MoHfGe [P31m], neutral vacant germanium site (Va(Ge)) (next to 3 Hf and 6 Mo), supercell of 27 atoms | DFT-PBEsol | DOS within ~0.4 eV of EF: 0.678 states/eV per atom
CuAu-type PtNi | TPSS | DOS within ~0.4 eV of EF: 1.370 states/eV per atom | spin polarization around the Fermi energy: -35.93 % | largest local spin magnetic moment μ_spin: 0.717 Bohr magnetons; vs measured: Ni0.5Pt0.5 (alloy, Fm-3m): ordered moment 0.28 μB (for Ni, magnetic diffuse neutron scattering)
CaYB2O6 [R-3] | DFT-r2SCAN | DOS within ~0.4 eV of EF: 0.512 states/eV per atom
Al5GaFe10 [C2], neutral vacant iron site (Va(Fe)) (11-fold site), supercell of 32 atoms | DFT-r2SCAN (remark: doubtful: the cells may differ in a second way, such as a distortion that only some of them made, so their differences needn't come from the stated change) | DOS within ~0.4 eV of EF: 0.477 states/eV per atom | spin polarization around the Fermi energy: -40.48 % | total magnetization of the cell: 46.51 Bohr magnetons | largest local spin magnetic moment μ_spin: 2.769 Bohr magnetons
Nb2Ti3C4 [C2/m], boron atom occupying a carbon lattice site (B(C)) (next to 1 Nb and 5 Ti), 1/12 substitution | DFT-PBEsol | DOS within ~0.4 eV of EF: 0.346 states/eV per atom
Mo2VNbSe6Te2 [Imm2] | optB88-vdW | DOS within ~0.4 eV of EF: 0.395 states/eV per atom | spin polarization around the Fermi energy: -16.04 % | largest local spin magnetic moment μ_spin: 1.256 Bohr magnetons
Ni5Ti5Ge6 [Pm], neutral titanium antisite on the nickel site (Ti(Ni)) (site 4 of 4), supercell of 32 atoms | DFT-HSE06 | DOS within ~0.4 eV of EF: 0.470 states/eV per atom
VCuGa2 [P4/mmm], neutral Ga-on-V antisite, 32-atom cell | DFT-r2SCAN | DOS within ~0.4 eV of EF: 0.428 states/eV per atom
Ba5V5O14 [P-3m1] | AM05 | DOS within ~0.4 eV of EF: 0.382 states/eV per atom | spin polarization around the Fermi energy: 40.48 % | largest local spin magnetic moment μ_spin: 1.675 Bohr magnetons
NiCu2 [P-3m1], neutral B interstitial, 27-atom cell | DFT-r2SCAN | DOS within ~0.4 eV of EF: 0.569 states/eV per atom
Hf3TiBi4 [Pmmn] | SCAN+rVV10 | DOS within ~0.4 eV of EF: 0.755 states/eV per atom
Al5N4As [Cm], oxygen atom occupying a nitrogen lattice site (O(N)) (site 1 of 2), 1/12 substitution | DFT-PBEsol | DOS within ~0.4 eV of EF: 0.063 states/eV per atom
GaCuPd2Sc4 [R-3m], neutral copper antisite on the gallium site (Cu(Ga)), supercell of 32 atoms | DFT-HSE06 | DOS within ~0.4 eV of EF: 0.480 states/eV per atom
super-Cmcm InSb, silver atom occupying an indium lattice site (Ag(In)) (site 2 of 2), 1/12 substitution | DFT-r2SCAN (remark: doubtful: this method may have relaxed the cell to another structure than the given one) | DOS within ~0.4 eV of EF: 0.364 states/eV per atom
BaNb6ZnO9 [Pmm2], middle pair | DFT-HSE06 | DOS within ~0.4 eV of EF: 0.177 states/eV per atom
BiCuPd14 [Amm2], neutral vacant palladium site (Va(Pd)) (site 3 of 7), supercell of 32 atoms | optB86b-vdW | DOS within ~0.4 eV of EF: 1.336 states/eV per atom